DFT results

| Compound | Space group | Case | measured | Theory | Remark | Maximum zone-center phonon frequency (no LO-TO splitting) [cm-1] |
|---|---|---|---|---|---|---|
| orthorhombic scandium tantalate | Pnc2, no. 30 | - | - | DFT (PBEsol) | without LO-TO splitting | 842 |
| tetragonal CoNiSi4 (cobalt nickel silicide) | P4/mmm, no. 123 | - | - | DFT (PBEsol) | without LO-TO splitting | 432 |
| orthorhombic MgHg2STe2 | Imm2, no. 44 | +2% uniaxial strain along [100], other dimensions held | - | MACE-MPA-0 (machine-learned potential) | without LO-TO splitting | 251 |
| cubic In3GaSb4 (indium gallium antimonide) | P-43m, no. 215 | - | - | DFT (PBE) | without LO-TO splitting | 183 |
| orthorhombic titanium orthosilicate | Cmmm, no. 65 | - | - | DFT (LDA) | without LO-TO splitting | 870 |
| CdF2 | - | sheet, +1.6% uniaxial strain along a shortest lattice vector | - | DFT (PBE) | without LO-TO splitting | 304 |
| rhombohedral AlGaPAs | R3m, no. 160 | - | - | DFT (PBEsol) | without LO-TO splitting | 420 |
| cubic Li-Ga compound Li3Ga | Fm-3m, no. 225 | - | - | PBE+D3 | without LO-TO splitting | 404 |
| tetragonal scandium aluminate | I4/mcm, no. 140 | - | - | MACE-MPA-0 (machine-learned potential) | without LO-TO splitting | 888 |
| GaP | F-43m | on the lattice of GaAs | unstrained GaP (F-43m): highest zone-centre phonon 364.2 cm⁻¹ (far-infrared ellipsometry) | DFT (LDA) | without LO-TO splitting | 317 |
| trigonal CdZnTe2 (cadmium zinc telluride) | P3m1, no. 156 | - | - | DFT (PBE) | without LO-TO splitting | 163 |
| tetragonal indium monosulfide | I4/mcm, no. 140 | - | InS (Pnnm): highest zone-centre phonon 317.6 cm⁻¹ (single crystal, 300 K, Raman scattering) | MACE-MPA-0 (machine-learned potential) | without LO-TO splitting | 322 |
| orthorhombic RuCoNiSi6 (ruthenium cobalt nickel silicide) | Imm2, no. 44 | - | - | PET-OMat-S (machine-learned potential) | without LO-TO splitting | 363 |
| theta-tantalum nitride | P-6m2, no. 187 | +0.5% biaxial strain in the (0001) plane | - | CHGNet 0.3.0 (machine-learned potential) | without LO-TO splitting | 545 |
| MgZnO2 | P3m1 | +0.5% biaxial strain in the (0001) plane | - | MACE-MPA-0 (machine-learned potential) | without LO-TO splitting | 502 |
| orthorhombic Ti-Cu-Al compound Ti2CuAl | Pmmm, no. 47 | - | - | EAM (force field) | doubtful: it relaxed to a cell whose proportions differ from the given one's by over 8%; without LO-TO splitting | 297 |